{"compound": "monoclinic Al₂Si₂O₇", "space_group": "C2/c", "method": "the RPA on the volume (on r²SCAN's orbitals)", "V0 (RPA) [Å³ per atom]": 10.59}
{"compound": "Ba2Ir5B4", "space_group": "Fmmm", "method": "the RPA on the volume (on r²SCAN's orbitals)", "V0 (RPA) [Å³ per atom]": 15.13}
{"compound": "ZrAgZn", "space_group": "P63/mmc", "method": "the RPA on the volume (on r²SCAN's orbitals)", "V0 (RPA) [Å³ per atom]": 17.50}
{"compound": "trigonal Hf₂CoCuSn₂", "space_group": "P3m1", "method": "the RPA on the volume (on r²SCAN's orbitals)", "V0 (RPA) [Å³ per atom]": 17.97}
{"compound": "Cu17In2", "space_group": "R-3m", "method": "the RPA on the volume (on r²SCAN's orbitals)", "V0 (RPA) [Å³ per atom]": 13.25}
{"compound": "Fe7Ni5", "space_group": "Cmmm", "method": "the RPA on the volume (on r²SCAN's orbitals)", "V0 (RPA) [Å³ per atom]": 11.76}
{"compound": "monoclinic Al₄HfO₈", "space_group": "C2/m", "method": "the RPA on the volume (on r²SCAN's orbitals)", "V0 (RPA) [Å³ per atom]": 10.77}
{"compound": "tetragonal Th₂AlC₂", "space_group": "I4/mmm", "method": "the RPA on the volume (on r²SCAN's orbitals)", "V0 (RPA) [Å³ per atom]": 18.65}
{"compound": "monoclinic Ag₂In₂SeS₃", "space_group": "C2", "method": "the RPA on the volume (on r²SCAN's orbitals)", "V0 (RPA) [Å³ per atom]": 25.14}
{"compound": "tetragonal AgCuI₂", "space_group": "I4̄2d", "method": "the RPA on the volume (on r²SCAN's orbitals)", "V0 (RPA) [Å³ per atom]": 30.91}
{"compound": "monoclinic NaBaBO₃", "space_group": "C2/m", "method": "the RPA on the volume (on PBEsol's orbitals)", "V0 (RPA) [Å³ per atom]": 13.52, "measured": "volume 13.52 Å³/atom (296 K, diffraction)"}
{"compound": "orthorhombic CsLi₂(OH)₃", "space_group": "Cmcm", "method": "the RPA on the volume (on r²SCAN's orbitals)", "V0 (RPA) [Å³ per atom]": 11.67}
{"compound": "hexagonal HfTi₃", "space_group": "P6₃/mmc", "method": "the RPA on the volume (on r²SCAN's orbitals)", "V0 (RPA) [Å³ per atom]": 18.79}
{"compound": "orthorhombic Cs₂LiBr₃", "space_group": "Cmcm", "method": "the RPA on the volume (on r²SCAN's orbitals)", "V0 (RPA) [Å³ per atom]": 35.03}
{"compound": "NaInSi2O6", "space_group": "C2/c", "method": "the RPA on the volume (on PBEsol's orbitals)", "V0 (RPA) [Å³ per atom]": 11.65, "measured": "volume 11.59 Å³/atom (diffraction)"}
{"compound": "triclinic Na₂ZrGe₂O₇", "space_group": "P1̄", "method": "the RPA on the volume (on PBEsol's orbitals)", "V0 (RPA) [Å³ per atom]": 13.50}
{"compound": "M-YNbO₄", "method": "the RPA on the volume (on r²SCAN's orbitals)", "V0 (RPA) [Å³ per atom]": 12.20, "measured": "volume 12.22 Å³/atom (diffraction)"}
{"compound": "rhombohedral Ti₃PtN", "space_group": "R3̄c", "method": "the RPA on the volume (on r²SCAN's orbitals)", "V0 (RPA) [Å³ per atom]": 13.66}
{"compound": "monoclinic CsLiSO₃·2H₂O", "space_group": "Cm", "method": "the RPA on the volume (on r²SCAN's orbitals)", "V0 (RPA) [Å³ per atom]": 12.62, "measured": "volume 12.84 Å³/atom (diffraction)"}
{"compound": "rhombohedral ZrTaC₂", "space_group": "R3̄m", "method": "the RPA on the volume (on r²SCAN's orbitals)", "V0 (RPA) [Å³ per atom]": 11.85}
{"compound": "β-NaFeO2-type MgSiN₂", "method": "the RPA on the volume (on r²SCAN's orbitals)", "V0 (RPA) [Å³ per atom]": 10.64}
{"compound": "monoclinic ThNiGe₃", "space_group": "P2/m", "method": "the RPA on the volume (on r²SCAN's orbitals)", "V0 (RPA) [Å³ per atom]": 18.68}
{"compound": "cubic AlZr₄N₃", "space_group": "Pm3̄m", "method": "the RPA on the volume (on r²SCAN's orbitals)", "V0 (RPA) [Å³ per atom]": 14.05}
{"compound": "tetragonal CsLiCl₂", "space_group": "P4/nmm", "method": "the RPA on the volume (on r²SCAN's orbitals)", "V0 (RPA) [Å³ per atom]": 27.66}